{"compound": "C2H6Zn", "space_group": "P21/c", "method": "r2SCAN+D3(BJ)", "remark": "doubtful", "a [Å]": 3.844, "c lattice constant [Å]": 7.412, "observed": "a = 7.457 Å (single crystal, 150 K, single-crystal X-ray diffraction, on the paper's own axes)"}
{"compound": "Mo2ReS4Se2", "space_group": "Cm, no. 8", "system": "P = 4 GPa", "method": "r2SCAN+D3(BJ)", "a [Å]": 12.10, "cell length b [Å]": 3.174, "c lattice constant [Å]": 9.441, "mass density [g/cm³]": 7.026, "mean nearest-neighbour (NN) spacing [Å]": 2.404, "minimum first-shell distance around Mo [Å]": 2.369}
{"compound": "CaAs", "space_group": "P-62m", "method": "r2SCAN", "a [Å]": 7.871, "c lattice constant [Å]": 5.926, "mass density [g/cm³]": 3.604, "mean nearest-neighbour (NN) spacing [Å]": 2.774, "minimum first-shell distance around As [Å]": 2.501, "longest As–neighbour distance in the first coordination sphere [Å]": 2.558, "observed": "a = 7.858, c = 5.921 Å (diffraction)"}
{"compound": "Y4Co3Zn", "space_group": "Pmm2, no. 25", "method": "PBEsol", "a [Å]": 3.964, "cell length b [Å]": 3.968, "c lattice constant [Å]": 10.26, "mass density [g/cm³]": 6.152, "mean nearest-neighbour (NN) spacing [Å]": 2.593, "minimum first-shell distance around Y [Å]": 2.767}
{"compound": "Mo2Si", "space_group": "P-31m, no. 162", "system": "biaxial ε∥ = -1.5%, (0001) plane", "method": "r2SCAN", "a [Å]": 5.776, "c lattice constant [Å]": 5.433, "mass density [g/cm³]": 6.982, "mean nearest-neighbour (NN) spacing [Å]": 2.411, "minimum first-shell distance around Si [Å]": 2.461, "longest Si–neighbour distance in the first coordination sphere [Å]": 2.475}
{"compound": "Cs2NiTeO6", "space_group": "P-3m1, no. 164", "system": "P = 16 GPa", "method": "HSE06", "a [Å]": 5.794, "c lattice constant [Å]": 4.891, "mass density [g/cm³]": 6.401, "mean nearest-neighbour (NN) spacing [Å]": 2.077, "minimum first-shell distance around Ni [Å]": 1.864, "longest Ni–neighbour distance in the first coordination sphere [Å]": 1.864}
{"compound": "Ga5AlN3As3", "space_group": "P3m1, no. 156", "method": "r2SCAN", "a [Å]": 3.569, "c lattice constant [Å]": 17.98, "mass density [g/cm³]": 5.378, "mean nearest-neighbour (NN) spacing [Å]": 2.093, "minimum first-shell distance around N [Å]": 1.957, "longest N–neighbour distance in the first coordination sphere [Å]": 2.125}
{"compound": "TaPt3Se8", "space_group": "C2/m", "system": "+0.8% uniaxial strain along [001]", "method": "r2SCAN+D3(BJ)", "a [Å]": 23.49, "cell length b [Å]": 3.667, "c lattice constant [Å]": 6.415, "mass density [g/cm³]": 8.719, "mean nearest-neighbour (NN) spacing [Å]": 2.529, "minimum first-shell distance around Ta [Å]": 2.575}
{"compound": "CF4 phase II", "system": "biaxial ε∥ = +1%, (001) plane", "method": "HSE06+D3", "a [Å]": 8.604, "cell length b [Å]": 4.346, "c lattice constant [Å]": 8.383, "mass density [g/cm³]": 2.151, "mean nearest-neighbour (NN) spacing [Å]": 1.326, "minimum first-shell distance around C [Å]": 1.325, "observed": "CF4 (C2/c): a = 8.435, b = 4.32, c = 8.48 Å (diffraction, on the paper's own axes)"}
{"compound": "La3FeAl2O9", "space_group": "Cmmm", "system": "+0.8% uniaxial strain along [010]", "method": "r2SCAN", "a [Å]": 5.402, "cell length b [Å]": 16.37, "c lattice constant [Å]": 3.828, "mass density [g/cm³]": 6.577, "mean nearest-neighbour (NN) spacing [Å]": 2.046, "minimum first-shell distance around La [Å]": 2.652}
{"compound": "BiTeS", "space_group": "C2/m, no. 12", "method": "PBEsol", "a [Å]": 14.83, "cell length b [Å]": 4.266, "c lattice constant [Å]": 5.642, "mass density [g/cm³]": 6.872, "mean nearest-neighbour (NN) spacing [Å]": 2.749, "β (conventional cell) [degrees]": 93.60}
{"compound": "Ga2TeSe", "space_group": "Ima2, no. 46", "system": "biaxial ε∥ = -1.5%, (001) plane", "method": "HSE06", "a [Å]": 6.369, "cell length b [Å]": 7.875, "c lattice constant [Å]": 8.248, "mass density [g/cm³]": 5.556, "mean nearest-neighbour (NN) spacing [Å]": 2.667, "minimum first-shell distance around Se [Å]": 2.423}
{"compound": "C20H28Cl2O4", "space_group": "P21/c", "method": "rVV10", "remark": "doubtful", "a [Å]": 6.770}
{"compound": "Sc2HfZr2Co2", "space_group": "P1", "system": "-2% uniaxial strain along [100]", "method": "r2SCAN", "a [Å]": 5.665, "cell length b [Å]": 6.653, "c lattice constant [Å]": 7.945, "mass density [g/cm³]": 7.001, "mean nearest-neighbour (NN) spacing [Å]": 2.566, "minimum first-shell distance around Zr [Å]": 2.509}
{"compound": "YPt2B2C", "space_group": "I4/mmm, no. 139", "method": "r2SCAN", "a [Å]": 3.777, "c lattice constant [Å]": 10.81, "mass density [g/cm³]": 11.05, "mean nearest-neighbour (NN) spacing [Å]": 1.933, "minimum first-shell distance around C [Å]": 1.473, "longest C–neighbour distance in the first coordination sphere [Å]": 1.473, "observed": "a = 3.79, c = 10.71 Å"}
{"compound": "MgCdSSe", "space_group": "R3m, no. 160", "system": "-1.5% [0001] uniaxial strain", "method": "HSE06", "a [Å]": 4.199, "c lattice constant [Å]": 40.32, "mass density [g/cm³]": 4.009, "mean nearest-neighbour (NN) spacing [Å]": 2.521, "minimum first-shell distance around Mg [Å]": 2.436, "longest Mg–neighbour distance in the first coordination sphere [Å]": 2.561}